{"compound": "Pd7Tl", "space_group": "Fm-3m, no. 225", "method": "DFT-r2SCAN", "G [GPa]": 39, "Young's modulus E [GPa]": 108}
{"compound": "ordered MgTe0.25Se0.75", "space_group": "Pmn21, no. 31", "method": "r2SCAN+rVV10", "ΔEf [eV atom⁻¹]": -1.34}
{"compound": "K2Sb3Te6", "space_group": "C2/m, no. 12", "method": "r2SCAN+rVV10", "volume [Å³/atom]": 36.9}
{"compound": "RbPt2Te3", "space_group": "R-3m, no. 166", "method": "r2SCAN+rVV10", "ρ_calc [g/cm3]": 7.75, "decomposition energy (negative if stable) [meV per atom]": -23, "cohesive energy of the solid [eV atom⁻¹]": 4.08}
{"compound": "BaLaSmCuO5", "space_group": "Cmmm, no. 65", "system": "temperature: 300", "method": "Boltzmann equation in PBEsol", "remark": "without scattering by spins", "isotropic average of κph at room temperature from the Peierls-Boltzmann equation at the PBEsol level [W/(m K)]": 2.81, "lattice thermal conductivity along the least conductive direction at room temperature (BTE, PBEsol) [W/(m K)]": 2.55, "PBEsol-BTE phonon thermal conductivity anisotropy factor (maximum/minimum) at room temperature": 1.23}
{"compound": "PtSbTe", "space_group": "P213, no. 198", "method": "G0W0 from r2SCAN", "G0W0 electron lifetime at 2 eV [fs]": 6.4, "inelastic mean free path (IMFP) of 2 eV electrons from G₀W₀ [nm]": 2.2, "inelastic mean free path (IMFP) of 5 eV electrons from G₀W₀ [nm]": 1.4, "hot-hole lifetime at 2 eV (G0W0) [fs]": 12.8, "inelastic mean free path (IMFP) of 2 eV holes from G₀W₀ [nm]": 3.8}
{"compound": "Co4Ga3Ge", "space_group": "Im-3m, no. 229", "method": "DFT-r2SCAN", "remark": "the magnetic order is undecided", "maximum on-site magnetic moment [μ_B]": 0.85, "μ0M [T]": 0.00, "absolute DOS spin polarization at EF [%]": 0.00, "energy of the lowest non-ferromagnetic order relative to the ferromagnetic state [meV per magnetic atom]": -1}
{"compound": "ordered Ba0.75Sr0.25O", "space_group": "Pm-3m, no. 221", "method": "DFT-HSE06", "volume [Å³/atom]": 20.2}
{"compound": "Cu2ZnSiTeS3", "space_group": "P1", "method": "DFT-r2SCAN", "net magnetization [μB per atom]": 0.00}
{"compound": "ScZr4S8", "space_group": "R-3m, no. 166", "method": "DFT-r2SCAN", "ρ_calc [g/cm3]": 3.99, "decomposition energy (negative if stable) [meV per atom]": 6, "cohesive energy of the solid [eV atom⁻¹]": 5.77, "density of states at the Fermi level [per eV per atom]": 0.34}
{"compound": "HfTaC2", "space_group": "R-3m", "method": "r2SCAN, from the Fermi surface", "mean plasma energy ħω_p [eV]": 6.43}
{"compound": "CaAl2O4", "space_group": "P21/m, no. 11", "method": "DFT-r2SCAN", "ε_inf": 3.08}
{"compound": "Sm2(CN2)3", "space_group": "C2/m, no. 12", "method": "DFT-HSE06", "remark": "4f levels left out", "calculated lowest direct bandgap [eV]": 3.73, "calculated band gap with SOC [eV]": 3.59}
{"compound": "Hf2Ge", "space_group": "P63/mmc, no. 194", "method": "r2SCAN+rVV10", "calculated band gap [eV]": 0.00, "observed": "Hf2Ge (I4/mcm): band gap = 0 eV (metallic, no gap)"}
{"compound": "Na2NbF7", "space_group": "C2/c, no. 15", "method": "HSE06, on the structure from r2SCAN, of the electrons alone, at long wavelengths", "HSE06 birefringence": 0.015, "refractive index n (HSE06)": 1.445}
{"compound": "Sr2H2Te", "space_group": "P-3m1", "method": "optB86b-vdW", "ρ_calc [g/cm3]": 4.07, "decomposition energy (negative if stable) [meV per atom]": 86}
{"compound": "ThTi2O6", "space_group": "C2/m", "method": "DFT-r2SCAN", "volume [Å³/atom]": 12.9, "observed": "volume = 12.84 Å³/atom (diffraction)"}
{"compound": "Sr2CaLa2Ti3O12(010)", "space_group": "P1, no. 1", "method": "DFT-r2SCAN", "γ_surf [J/m2]": 1.07}
{"compound": "stannite Cu2HgSnTe4", "method": "r2SCAN+rVV10", "volume [Å³/atom]": 29.7}
{"compound": "L21 CeCu2In", "method": "DFT-r2SCAN", "ΔEf [eV atom⁻¹]": -0.29}
{"compound": "BaFeTeO6", "space_group": "C2, no. 5", "method": "Boltzmann equation in r2SCAN", "remark": "without scattering by spins", "κL,max/κL,min at room temperature (r2SCAN, BTE)": 1.60, "smallest eigenvalue of the κL tensor at room temperature (r2SCAN-BTE) [W/(m K)]": 3.96, "r2SCAN direction-averaged lattice thermal conductivity κL at room temperature [W/(m K)]": 5.36}
{"compound": "Ag2HgGeTe3S(20-1)", "space_group": "Cm, no. 8", "method": "r2SCAN+rVV10", "γ_surf [J/m2]": 0.41}
{"compound": "cubic perovskite SrVO3", "system": "double counting: following, kelvin: 600", "method": "r2SCAN+DMFT at 600 K", "magnetic-ion contribution to the states at the poorer edge of the DMFT gap (0 if there is no gap or a wide band sets it) [%]": 0.00}
{"compound": "GaSiO3", "space_group": "P-31m, no. 162", "method": "DFT-HSE06", "calculated band gap [eV]": 5.41}